First-principles data

Task: estimate the PET-OMat-S (machine-learned potential) result for monoclinic ordered PtGe0.5Si0.5 (space group P2_1/m, No. 11).
Answer: Voigt–Reuss–Hill shear modulus 50.21 GPa, Young's modulus (Voigt–Reuss–Hill average) 135.9 GPa, Poisson's ratio ν_H in the Hill approximation 0.353, v_L (polycrystal) 4.178 km/s, polycrystalline transverse sound velocity 1.992 km/s and elastic-constant Debye temperature T_D 264.1 K

Task: estimate the r²SCAN+rVV10 result for trigonal TiO2 (titanium oxide) (space group P3_121, No. 152) (lattice parameters set to SnO2 values).
Answer: theoretical minimum vertical band gap 4.174 eV
As measured, unstrained TiO2 (anatase, I41/amd) has a smallest direct gap of 3.98 eV (experiment quoted from earlier work).

Q: What does r²SCAN+SOC give for tetragonal ThTc2Si2 (thorium technetium silicide) (space group I4/mmm, No. 139) (under biaxial strain of -1.6% in the (001) plane)?
A: The DOS near E_F (about ±0.2 eV) is 0.916 states/eV per atom, the E_strain is 2.987 meV per atom and the average of the two in-plane principal stresses (tension taken as positive) is -1.685 GPa.

Q: What does DFT (PBE) give for trigonal HfSiC2 (space group P3m1, No. 156) (remark: doubtful: it includes the strain energy of another functional's geometry)?
A: The E_form is -0.1 eV/atom.

Task: estimate the MACE-MPA-0 (machine-learned potential) result for tetragonal Sr2RuNbO6 (strontium ruthenium niobium oxide) (space group P4/mmm, No. 123) (-2% strain applied along the [110] axis).
Answer: E_strain 2.892 meV per atom and uniaxial normal stress (compression negative) -3.478 GPa

Task: estimate the DFT (LDA) result for bcc As.
Answer: DOS near E_F (about ±0.4 eV) 0.519 states/eV per atom and ΔE (vs. Pm-3m phase) 318.9 meV per atom

Q: What does DFT (r2SCAN) give for Li4Cr5O12 (space group P-3)?
A: The maximum spin magnetic moment on a single atom is 2.330 Bohr magnetons.

Q: What does GFN1-xTB (tight binding) give for trigonal Mo3CrS4Se4 (space group P3m1, No. 156) (-0.8% strain applied along the [11-20] axis) (remark: doubtful: it relaxed to a cell whose proportions differ from the given one's by over 8%)?
A: The theoretical E_gap is 0.0 eV.